Calculated properties

Mg5P2Te2 (P-3m1) / r²SCAN+rVV10 / net moment: 0.0 μB/atom
PtCo2Tc (Cmcm) / GGA-PBEsol / bulk modulus: 277 GPa
LaCuO3 (R-3c) / r²SCAN / volume: 11 Å³/atom; vs measured: volume = 11.54 Å³/atom (diffraction)
GaHf3N5 (Cmcm) / r²SCAN / energy of formation: -1.5 eV/atom
BeH2 (Pnma) / r²SCAN (remark: the crystal is unstable) / energy to give off H2: 0.18 eV per molecule
Cr2BeO4 (Fd-3m) / r²SCAN / calculated least direct gap: 2.62 eV
Cu3Au-type Ni3Mn, transition: Curie / r²SCAN linear response, Monte Carlo / Curie temperature by linear response: 1527 K; vs measured: Curie temperature = 750 K (L1_2)
CaScAlSiO6 (P21/c) / r²SCAN / density: 3.35 g/cm³ / energy above competing phases: 11 meV/atom / cohesive energy: 6.59 eV/atom
Hf3ScN5 (Cm) / r²SCAN / energy of formation: -1.9 eV/atom
Mn2O3 (Pnma) / r²SCAN / density: 5.55 g/cm³ / cohesive energy: 4.99 eV/atom; vs measured: Mn2O3 (Ia-3): density = 4.81 g/cm³ (given as specific gravity); Mn2O3 (phase not stated): cohesive energy = 4.76 eV per atom
Bi4In3ZnNa (P-43m) / r²SCAN+rVV10 / volume: 33 Å³/atom
Pb4OSe3(221) slab (Pm-3m) / r²SCAN+rVV10 (remark: perhaps lowered by a distortion) / surface energy: 0.2 J/m2
Sc2GaB2 (P-6m2) / r²SCAN / volume: 14 Å³/atom
RaBa2HfO5 (Immm) / r²SCAN / net moment: 0.0 μB/atom
CuNi4Co (Pmmm) / r²SCAN / largest atomic moment: 2.01 μB / magnetisation: 0.80 T / size of the spin polarisation at Fermi level: 75 % / lead of parallel spins over the best other order: 5 meV per magnetic atom
NiBi6Ca5O12Cl6 (Amm2) / r²SCAN+rVV10 / energy of formation: -2.1 eV/atom